Computed values

MnIn3 in P42/mnm by DFT (r2SCAN) => E_f -0.02 eV atom⁻¹
Ti3Co5 in Cmmm by DFT (r2SCAN) => E_f -0.28 eV atom⁻¹
tetragonal Cd8 S1 Te7 in P-42m by r2SCAN+rVV10 => calculated bandgap energy 1.12 eV
hexagonal Fe3 Si1 W2 in P6_3/mmc, double counting: fixed, kelvin: 600 by r2SCAN+DMFT at 600 K with a fixed double counting, paramagnetic => DMFT-calculated electronic gap of the paramagnet 0.0 eV
(01-12)-oriented rhombohedral Ge3 Ir2 surface in R-3c by DFT (r2SCAN) => work function 4.48 eV
tetragonal Ca1 O3 in P-42_1m by hybrid DFT (HSE06) => calculated bandgap energy 4.95 eV
Sr2CaMoO6 in P21/c by hybrid DFT (HSE06) => calculated direct gap Eg^dir 3.82 eV; vs experimental value: band gap = 2.7 eV (powder, diffuse reflectance)
SiTeS in C2/m by diffusion Monte Carlo on cohesion (with LDA's fixed nodes) => DMC cohesive energy 3.74 eV atom⁻¹
Na4FeAl3O8 in P1 by DFT (r2SCAN) => shear modulus 40 GPa, Young modulus 104 GPa
Co5GaS8 in F-43m by DFT (r2SCAN) => density ρ 4.77 g cm⁻³, signed distance to the hull of all other phases (positive above) 20 meV per atom, cohesive energy per atom 4.15 eV atom⁻¹
monoclinic As1 Co1 Sb1 in P2_1/c by DFT (r2SCAN) => magnetic moment 0.00 μB/atom
tetragonal Cu1 Sb2 Ti5 in I4/mcm by DFT (r2SCAN) => incompressibility 123 GPa